Computed values

Q: What does r²SCAN give for AgSbSSe in No. 160 (same cell size and shape as AgAuSSe)?
A: The calculated electronic band gap is 0.0 eV.

Task: estimate the SevenNet-0+D3(BJ) (machine-learned potential) result for ordered Sc0.75Al0.25N in No. 215.
Answer: lowest q = 0 optical phonon frequency ν_opt (minus sign if imaginary) 212.5 cm-1

Q: What does GGA-PBE give for TiCr3O6 in R3 (+4.5% shear strain between [1-100] and [0001])?
A: The density of states N(E) averaged over approximately EF ± 0.2 eV is 0.390 states/eV per atom, the spin polarization around the Fermi energy is -93.84 %, the highest spin moment of any atom is 2.347 Bohr magnetons, the strain energy is 6.293 meV/atom and the shear stress is 4.694 GPa.

Q: What does GGA-PBE give for ordered Sc0.25In0.375Al0.375N in No. 35 (strained +0.75% in shear between [100] and [001])?
A: The calculated lowest direct bandgap is 1.552 eV.

Task: estimate the PET-OMAD-S+D3(BJ) (machine-learned potential) result for In2SeS in P-6m2.
Answer: lowest q = 0 optical phonon frequency ν_opt (minus sign if imaginary) 22.83 cm-1

Experiment gives GaN (P63mc) at ambient pressure a volume of 11.52 Å³/atom (diffraction).
Q: What does DFT-LDA give for GaN (gallium nitride) in No. 194 (pressurized to 1.5 GPa)?
A: The average volume per atom is 14 A^3/atom.

Task: estimate the GGA-PBE result for Gd2EuO3 in No. 44 (ε_[100] = +3%, uniaxial).
Answer: unit-cell parameter a 3.946 Å, unit-cell parameter b 11.45 Å, lattice constant c 5.337 Å, theoretical density 7.087 g cm⁻³, mean nearest-neighbour (NN) spacing 2.310 Å and shortest Gd–neighbor distance in the first coordination shell 2.274 Å

Task: estimate the GGA-PBEsol result for Ru3CoNi4 in P2/m (+1.12% shear strain between [001] and [010]).
Answer: magnetic moment per atom 0.3 Bohr magnetons per atom

Task: estimate the GGA-PBE result for LiAg2SbI6 in No. 83.
Answer: average volume per atom 38 A^3/atom

Q: What does GGA-PBEsol give for MnFePtCo in No. 99 (under biaxial strain of +2.4% in the (100) plane) (remark: doubtful)?
A: The average volume per atom is 13 A^3/atom.

Task: estimate the GGA-PBE result for Ta2TiCo9 in No. 164 (ε_[0001] = +1.2%, uniaxial).
Answer: unit-cell parameter a 5.100 Å, lattice constant c 6.332 Å, theoretical density 10.95 g cm⁻³, mean nearest-neighbour (NN) spacing 2.541 Å, shortest Ti–neighbor distance in the first coordination shell 2.550 Å and first-shell Ti bond distance (max.) 2.553 Å

Task: estimate the GGA-PBEsol result for Li2FeCuO4 in No. 119.
Answer: average volume per atom 8 A^3/atom